Calculated properties

Calculations on Sc2InAl3N6 [P-3m1] with r²SCANh yield a computed smallest direct gap of 3.150 eV.
With DFT-HSE06, we obtain for CaB2Se4 [Cccm] a formation energy of -0.75 eV per atom.
With DFT-r2SCAN, we obtain for Ge7C [Amm2] ((001) biaxial strain, ε = +0.8%) (remark: without LO-TO splitting) a highest zone-center phonon of 527 cm⁻¹.
With DFT (LDA), we obtain for L12 FePd3 [Pm-3m] a lowest optical phonon at the zone centre (negative if imaginary) of 138.3 cm⁻¹.
With DFT-r2SCAN, we obtain for SrAlGaSe4 [Ama2] (keeping the BaAlGaSe4 lattice) a lowest optical phonon at the zone centre (negative if imaginary) of 34.11 cm⁻¹, a mean electronic relative permittivity of 4.946 and a long-wavelength refractive index (mean over directions) of 2.224.
Calculations on Rb2NaLi3H6 [C2] with PBEsol+D3(BJ) (remark: doubtful: it includes the strain energy of another functional's geometry) yield an energy of mixing from RbNa2H3 and RbLi2H3 in the Immm structure of 10.49 meV/atom.
With DFT-PBEsol, we obtain for Hg5Se4Te [R3m] a bulk modulus of 49 GPa.
Calculations on CoAu3 [P4/mmm] with DFT (LDA) (remark: not the ground state) yield a volume of 15.1 Å³ per atom.
With DFT-HSE06, we obtain for Ni3Zn3Al [R-3m] a bulk modulus of 131 GPa.
With DFT-PBEsol, we obtain for La3MgN [P4/mmm] a computed band gap of 0.00 eV.
Calculations on GaAlN2 [P4/mmm] (-1.5% uniaxial strain parallel to [100]) with SCAN0 yield a computed band gap of 3.57 eV.
Calculations on WTaTe4 [R3m] with rVV10 yield a volume of 27.4 Å³ per atom.
Calculations on B7N6Sb [R3m] with PET-OMat-S (machine-learned potential) yield a lowest optical phonon at the zone centre (negative if imaginary) of 70.90 cm⁻¹.
Calculations on CaPbTi2O6 [Pmm2] with mBJ yield a hole mass (harmonic mean over directions) of 1.614 m_e.
With DFT-PBEsol, we obtain for B-Ta2O5 ((001) biaxial strain, ε = -1%) a volume of 11.8 Å³ per atom. In the lab, unstrained Ta2O5 (Pmmm) shows a volume of 12.73 Å³/atom (diffraction).
With PET-OMAD-S (machine-learned potential), we obtain for Fe [Fm-3m] (at 5 GPa) a bulk modulus of 327 GPa. In the lab, Fe (α, Im-3m) at ambient pressure shows a bulk modulus of 170 GPa.
With SCAN, we obtain for NbCo4Al5 [P4/mmm] a volume of 12.2 Å³ per atom.
With PET-OMat-S (machine-learned potential), we obtain for Ti6PdAs2 [P-62m] a volume of 16.4 Å³ per atom.
With DFT-HSE06, we obtain for Ga5AlP2As4 [R3] (+3.6% uniaxial deformation along [1-100], cell otherwise fixed) a lowest optical phonon at the zone centre (negative if imaginary) of 69.41 cm⁻¹.
With vdW-DF3-opt2, we obtain for NbMoN [P4/nmm] a formation energy of -0.94 eV per atom.
Calculations on half-Heusler TiPtSn with TM yield a computed band gap of 0.89 eV.
With DFT-r2SCAN, we obtain for MgZn3Se4 [P3m1] (remark: without LO-TO splitting) a highest zone-center phonon of 321 cm⁻¹.
With DFT-PBEsol, we obtain for Ag2CdGeTe2Se2 [C2] a volume of 28.3 Å³ per atom.
With DFT-PBEsol, we obtain for Y3MoO6 [R-3] a formation energy of -3.08 eV per atom.